Simulation summary

Calculations on W₃NbSSe₇ in P3m1, No. 156 (pressurized to 1.5 GPa) with optB88-vdW yield a density of states within about 0.4 eV of the Fermi energy of 0.228 states/eV per atom.

Calculations on GaAgMg₂Te₃Se in Cm, No. 8 (Cm configuration, 50% heteroatomic pairs) with AM05 yield a calculated Eg of 0.7 eV.

Calculations on Co₂Ni₂Mo₃Ta in Fmm2, No. 42 (cell parameters taken from TaMo₃Rh₂Co₂) with PBEsol yield a density of states within about 0.2 eV of the Fermi energy of 0.857 states/eV per atom.

With PET-MAD-S 1.6 (machine-learned potential), we obtain for Ge₅SnS₅Se in P3m1, No. 156 (pressurized to 1.5 GPa) (remark: doubtful: it relaxed to a cell whose proportions differ from the given one's by over 8%) a volume of 21 Å3/atom.

Calculations on WCo in Pm3̄m, No. 221 (cell parameters taken from CoFe) with HSE06 yield a density of states within about 0.2 eV of the Fermi energy of 0.460 states/eV per atom, a degree of spin polarisation around EF of 17.83 % and a maximum site-projected spin moment of 1.768 μB.

With PBEsol, we obtain for GaCo₂Ti in Fm3̄m, No. 225 a volume of 12 Å3/atom. Measurements on it find a volume of 12.50 Å³/atom (diffraction).

Calculations on RbSO₄F in P1̄, No. 2 with r²SCAN (remark: doubtful) yield an average electron effective mass of 6.81 m₀.

Calculations on Rh₂Al₂WNb in Imm2, No. 44 with r²SCAN+rVV10 yield a density of states within about 0.2 eV of the Fermi energy of 0.814 states/eV per atom.

Calculations on ZnLiPtPd in I4/mmm, No. 139 with PET-OMAD-S (machine-learned potential) yield a volume of 13 Å3/atom.

Calculations on Zr3TiO8 in P-43m (at 5 GPa) with HSE06 yield a calculated smallest direct gap of 5.265 eV and a hole effective mass (harmonic mean over directions) of 2.248 m₀.

With r²SCAN+rVV10+SOC, we obtain for CCl₃F₃Pb in C2/m, No. 12 a hole effective mass (harmonic mean over directions) of 3.071 m₀.

Calculations on TlTbS₂ in R3̄m, No. 166 with MACE-MPA-0 (machine-learned potential) yield a volume of 27 Å3/atom.

Calculations on gold monoselenide in I4/m, No. 87 with HSE12s yield a density of states within about 0.2 eV of the Fermi energy of 0.232 states/eV per atom.

With HSE06, we obtain for Li2PbF6 in R3 a calculated smallest direct gap of 5.657 eV.

Calculations on HgTlSbBr₆ in P312, No. 149 with HSE06 yield an average electron effective mass of 1.13 m₀.

With r²SCAN, we obtain for Pd₄MnTi₃ in P4/mmm, No. 123 (-2.4% (001) biaxial strain) a volume of 15 Å3/atom.